DFT results

r2SCAN meta-GGA run on MoNi (space group Pmma) (remark: without LO-TO splitting) finished: top optical phonon = 253 cm⁻¹
DFT (PBEsol) run on Hg3Se2Te (space group C222) finished: computed band gap = 0.00 eV
GW (G0W0 from PBEsol) run on hexagonal gallium(III) sulfide, -1% biaxial strain parallel to (0001) finished: computed band gap = 3.05 eV [experiment: unstrained Ga2S3 (monoclinic, Cc): band gap = 3.05 eV (single crystal, 300 K, thermoreflectance)]
optB88-vdW run on rock-salt indium arsenide, uniaxially strained by -4.5% along [110] (remark: without LO-TO splitting) finished: top optical phonon = 119 cm⁻¹ [experiment: unstrained InAs (F-43m): highest zone-centre phonon = 214.8 cm⁻¹]
PET-OMat-S (machine-learned potential) run on As3PSc4 (space group Cmmm), uniaxially strained by -1.5% along [010] finished: volume = 20.0 Å³ per atom
DFT (PBEsol) run on lanthanum arsenate (space group I41/a) finished: volume = 13.1 Å³ per atom
r2SCAN meta-GGA run on Cu2Ga3 (space group P-3m1), +2.25% uniaxial deformation along [0001], cell otherwise fixed (remark: without LO-TO splitting) finished: top optical phonon = 205 cm⁻¹
DFT (PBEsol) run on Cd4SeTe5Zn2 (space group P3m1), +3% biaxial strain parallel to (0001) finished: volume = 32.1 Å³ per atom
SevenNet-0 (machine-learned potential) run on SbSc2Sn (space group R-3m) (remark: doubtful: it relaxed to a cell whose proportions differ from the given one's by over 8%) finished: elastic constant C44 = 31.55 GPa, Poisson's ratio (Hill average) = 0.402, longitudinal speed of sound in a polycrystal = 3.803 km/s, transverse speed of sound in a polycrystal = 1.540 km/s, elastic Debye temperature = 177.0 K
HISS run on L12 trinickel aluminide, +1.2% biaxial strain parallel to (110) (remark: without LO-TO splitting) finished: top optical phonon = 337 cm⁻¹
SOGGA run on CaCuO2 (space group P4/mmm), +2% biaxial strain parallel to (100) finished: density of states within about 0.2 eV of the Fermi level = 0.177 states/eV per atom, mean Fermi velocity = 6.663 10⁵ m/s, energy relative to the unstrained cell = 5.978 meV/atom, mean in-plane stress, positive in tension = 4.327 GPa
N12 run on CuGaSn (space group F-43m) (remark: without LO-TO splitting) finished: top optical phonon = 163 cm⁻¹
DFT (PBEsol) run on CaINSr (space group R3m) finished: computed band gap = 2.08 eV
SevenNet-l3i5 (machine-learned potential) run on Al2PSb (space group Cm) finished: volume = 25.3 Å³ per atom
r2SCAN meta-GGA run on BaAu2SnO2Se2 (space group C2) (remark: without LO-TO splitting) finished: top optical phonon = 591 cm⁻¹
PET-MAD-S 1.6 (machine-learned potential) run on AsBr2ISr3 (space group P4/mmm) finished: volume = 36.6 Å³ per atom
DFT (PBEsol) run on Au2LuRh (space group P4/mmm) finished: bulk modulus = 164 GPa
r2SCAN meta-GGA run on Si4W3 (space group I4/mmm), under +3.38% shear between [110] and [001] finished: mean distance to the nearest neighbour = 2.549 Å, shortest distance from Si to its first shell of neighbours = 2.533 Å, longest distance from Si to its first shell of neighbours = 3.183 Å
HSE06 hybrid DFT run on MgHg2Zn2Se5 (space group Imm2) finished: computed smallest direct gap = 1.104 eV
HSE06 hybrid DFT run on AsBa2PY2 (space group Imma), in the Ba2Sc2AsP lattice finished: density of states within about 0.4 eV of the Fermi level = 0.586 states/eV per atom
DFT (PBEsol) run on Ca4S5Sr (space group C2/m) finished: static permittivity = 11.8
DD-r²SCANH run on Cs2I4InTl (space group P2/m) finished: computed band gap = 4.29 eV
r2SCAN meta-GGA run on LiNa2Se3 (space group Cm) finished: energy of formation = -0.95 eV per atom
r2SCAN meta-GGA run on HfO8Si2Ti (space group C222), uniaxially strained by -1.5% along [010] finished: lattice constant a = 5.191 Å, lattice constant b = 9.395 Å, lattice constant c = 5.197 Å, density = 5.379 g/cm³, mean distance to the nearest neighbour = 1.807 Å, shortest distance from Hf to its first shell of neighbours = 1.995 Å
DFT (PBEsol) run on Al4InP5 (space group Imm2) (remark: doubtful) finished: mean electron mass = 0.34 electron masses
DFT (PBEsol) run on Ba2OP2Sr2 (space group I4/mmm), +1% biaxial strain parallel to (001) finished: energy relative to the unstrained cell = 2.009 meV/atom, mean in-plane stress, positive in tension = 1.146 GPa
DFT (PBEsol) run on FO4Sc2Tl (space group C2/m) finished: energy of formation = -2.60 eV per atom
r²SCAN+D3(BJ) run on In5P4As (space group Imm2) finished: hole mass (harmonic mean over directions) = 0.161 m_e
DFT (PBEsol) run on HfZrO4 (space group Cmmm), at 6 GPa (remark: without LO-TO splitting) finished: top optical phonon = 815 cm⁻¹
r²SCAN+SOC run on scheelite-type BaWO4 (space group I41/a), at 1.5 GPa finished: computed smallest direct gap = 5.254 eV
r2SCAN meta-GGA run on YGaBAs3 (space group C2221) finished: energy of formation = -0.22 eV per atom
vdW-DF3-opt1 run on LiAg2Al3Te6 (space group P31m) finished: highest zone-centre vibration of the computed cell = 335.2 cm⁻¹, energy of mixing from AgAlTe2 and LiAlTe2 in the P3m1 structure = -1.11 meV/atom